{"formula": "trigonal tellurium", "sg": "P3_121, No. 152", "case": "+1.5% uniaxial strain along [1-100]", "xc": "r2SCAN+D3(BJ)", "volume [Å³ per atom]": 34, "experimental value": "unstrained Te (P3121): volume 33.99 Å³/atom (diffraction)"}
{"formula": "Ti2WRu3", "sg": "Cmmm", "case": "-1.5% uniaxial strain along [100]", "xc": "PBE", "density of states within about 0.2 eV of the Fermi level [states/eV per atom]": 1.013, "energy relative to the unstrained cell [meV/atom]": 2.486, "uniaxial stress, positive in tension [GPa]": -3.174}
{"formula": "Mg2CdZn5O8", "sg": "Cm", "case": "+1% biaxial strain in the (001) plane", "xc": "r²SCAN", "theoretical band gap [eV]": 1.3}
{"formula": "cubic CoPtNi6", "sg": "Fm-3m, No. 225", "xc": "PBEsol", "density [g/cm³]": 11.34, "mean distance to the nearest neighbour [Å]": 2.503, "lattice constant a [Å]": 7.080, "mean distance from the Co site to its 12 nearest neighbours [Å]": 2.503}
{"formula": "Na2TaNbO6", "sg": "P4/mmm", "xc": "RPBE", "remark": "without LO-TO splitting", "highest zone-center phonon [cm⁻¹]": 842}
{"formula": "TiWO5", "sg": "Pmn21", "case": "+2.25% shear strain between [010] and [001]", "xc": "MACE-MPA-0 (machine-learned potential)", "energy relative to the unstrained cell [meV/atom]": 1.192, "shear stress [GPa]": 1.236}
{"formula": "Mn2As", "sg": "P4/nmm", "xc": "LDA", "remark": "doubtful", "density of states within about 0.4 eV of the Fermi level [states/eV per atom]": 1.213}
{"formula": "orthorhombic WVO4", "sg": "Cmmm, No. 65", "case": "spins ferromagnetic", "xc": "PBE", "magnetic moment [μB per atom]": 0.4}